First-principles data

Ga4NP2As (Cm), Si substituting for N, 1 in 4 by hybrid DFT (HSE06) → computed widest gap near the Fermi level 0.869 eV, computed gap between filled and empty levels 0.000 eV
tavorite LiNiSO4F by PBEsol+U → largest spin moment on one atom 1.772 μB
Zr2PtNi2 (P4/mbm), Pd substituting for Pt, 1 in 6 by DFT (r2SCAN) → substitution energy 0.79 eV
InGa2TeSe2 (Cm, #8), isolated sheet, 1 ML by r²SCAN+D3(BJ) → mean distance to the nearest neighbour 2.531 Å, height between the outermost atoms 5.330 Å, lattice constant a 3.937 Å, lattice constant b 20.46 Å
WSeTe (C2/m, #12), isolated sheet, 1 ML by rev-vdW-DF2 → density of states within about 0.2 eV of the Fermi level 0.273 states/eV per atom
Zr4RuN2 (Cmcm, #63), Hf_Zr (next to 2 N and 2 Ru), on 1 of 16 sublattice sites by hybrid DFT (HSE06) → substitution energy 0.01 eV
Ba2AgZn3Sb4 (C222, #21), Au_Zn (4-fold site), on 1 of 9 sublattice sites by DFT (PBEsol) → density of states within about 0.4 eV of the Fermi level 0.241 states/eV per atom
NiCu6Ru2 (Immm, #71) by DFT (PBEsol) → computed band gap 0.00 eV
SrZrPdTe3 (P21/m), (010) surface, 6.2 Å film by PET-OMAD-S+D3(BJ) (machine-learned potential) → surface energy 1.15 J/m²
NaAgBi2W4O16 (Cm) by DFT (PBEsol) (remark: doubtful) → electron effective mass 1.43 electron masses
WFe2Ni (I-4m2, #119) by SevenNet-l3i5 (machine-learned potential) → bulk modulus 285 GPa
HfZr2N3 (P-6m2, #187), neutral Zr_Hf, supercell of 48 atoms by hybrid DFT (HSE06) → density of states within about 0.4 eV of the Fermi level 0.191 states/eV per atom
BaSr2CaSe4 (P2/m, #10), Sb_Se (next to 2 Ba, 1 Ca and 3 Sr), on 1 of 16 sublattice sites by hybrid DFT (HSE06) (remark: doubtful) → substitution energy 3.61 eV
Fe2RhAu(100) (I4/mmm, #139), 7.6 Å thick by MS-B86bl → computed band gap 0.00 eV
LaRh3Ga2 (P6/mmm, #191), Ca_La, on 1 of 6 sublattice sites by DFT (r2SCAN) → density of states within about 0.4 eV of the Fermi level 0.481 states/eV per atom
ZnMnSiO5 (P-1, #2), Fe_Mn (site 1 of 2), on 1 of 4 sublattice sites by DFT (r2SCAN) (remark: not the ground state) → net spin moment of the cell 13 μB, largest spin moment on one atom 3.195 μB
tungsten monoboride (P21/m, #11) by AM05 → computed band gap 0.00 eV; vs measured: WB (Cmcm): band gap 0 eV (a metal, no gap)
awaruite (Ni3Fe), Ga_Fe, on 1 of 8 sublattice sites by DFT (r2SCAN) → density of states within about 0.4 eV of the Fermi level 0.584 states/eV per atom, spin polarisation near the Fermi level -52.16 %, net spin moment of the cell 37.86 μB, largest spin moment on one atom 3.209 μB
Ti2Pt(100) (I4/mmm, #139), 11.0 Å thick by vdW-DF-cx (remark: doubtful: it includes the strain energy of another functional's geometry) → surface energy 2.62 J/m²
Cu8GaGe2 (Immm, #71) by DFT (r2SCAN) → lattice constant a 3.896 Å, lattice constant b 6.302 Å, lattice constant c 11.53 Å, density 8.484 g/cm³, mean distance to the nearest neighbour 2.471 Å, mean distance from Ge to its 10 nearest neighbours 2.524 Å
In5Sn2(001) (C2/m, #12), 22.1 Å thick by DFT (PBEsol) → mean distance to the nearest neighbour 3.212 Å, distance between the film's outermost nuclei 20.63 Å, shortest distance between two atoms 3.144 Å
AgZnCdAlS4 (I-4, #82) by DFT (LDA) → formation energy -0.81 eV per atom
ordered Cd0.2Zn0.8S (Imm2, #44) by hybrid DFT (HSE06) → formation energy -0.93 eV per atom
In6TeS2Se3 (Cm, #8), isolated sheet, 1 ML by HISS → electron effective mass 0.22 electron masses
Cr8N (P42/mnm, #136) by SevenNet-l3i5 (machine-learned potential) → volume 11.4 Å³ per atom
Y2ScCu3(101) (P4/mmm, #123), 15.9 Å thick by SOGGA → work function 3.38 eV
MnPdNiGa (I-4m2, #119) by r²SCAN+rVV10 → density of states within about 0.4 eV of the Fermi level 0.376 states/eV per atom, spin polarisation near the Fermi level -3.05 %, largest spin moment on one atom 3.905 μB
Hf2ZnSi, (010)-oriented slab, film thickness ~9 Å, plane indexed on the ordered lattice by DFT (PBEsol) → density of states within about 0.2 eV of the Fermi level 0.852 states/eV per atom
BaCo2Ga9 (P6/mmm, #191), neutral Xe_i, supercell of 24 atoms by DFT (PBEsol) → density of states within about 0.4 eV of the Fermi level 0.328 states/eV per atom
As2OS2 (P1, #1) by rVV10 → electron effective mass 0.30 electron masses
Sc5SiSe4(100) (I4/m, #87), 4.3 Å thick by hybrid DFT (HSE06) → computed band gap 0.00 eV
Ag9Zn2Al (P4/mmm, #123) by r²SCAN+D3(BJ)-ATM+SOC → density of states within about 0.4 eV of the Fermi level 0.283 states/eV per atom